We ran DFT (LDA) on Nb$_4$TiS$_9$ in P6$_3$/mmc and found that its atomic volume is 17.9 Å³/atom.

When AlPdMg in Pnma is calculated with DFT-r2SCAN, the atomic volume is 16.6 Å³/atom.

When Pd$_4$Ac$_3$H$_{12}$ in Im$\bar{3}$m is calculated with DFT-r2SCAN, the atomic volume is 12.2 Å³/atom.

When Ba$_2$PbO$_4$ (barium orthoplumbate) in Cmce is calculated with DFT-HSE06, the atomic volume is 17.6 Å³/atom. In the lab, Ba2PbO4 (I4/mmm) shows a volume of 17.44 Å³/atom (diffraction).

We ran r²SCANh on W$_8$RuMg$_{23}$O$_{48}$ in P1 and found that its atomic volume is 10.1 Å³/atom.

We ran r²SCAN+D4 on V$_2$O$_5$ (vanadium(V) oxide) in I4/m and found that its atomic volume is 15.2 Å³/atom. When V2O5 (Pmmn) is measured, the volume is 12.80 Å³/atom (292 K, diffraction).

We ran DFT-r2SCAN on CdPt in P2$_1$3 and found that its atomic volume is 17.7 Å³/atom.

When Co$_4$Mn$_3$V in Im$\bar{3}$m is calculated with DFT-r2SCAN, the atomic volume is 11.9 Å³/atom.

We ran DFT-HSE06 on Mg$_5$Si$_3$As$_6$Te$_2$ in I$\bar{4}$3m and found that its atomic volume is 25.5 Å³/atom.

When Al$_5$MnTaSi in P4/mmm is calculated with DFT-r2SCAN, the atomic volume is 14.6 Å³/atom.

We ran DFT-r2SCAN on NdCdAsO in P4/nmm and found that its atomic volume is 20.1 Å³/atom.

When FeLi$_2$O$_2$ in Immm is calculated with r²SCAN+U, the atomic volume is 10.2 Å³/atom.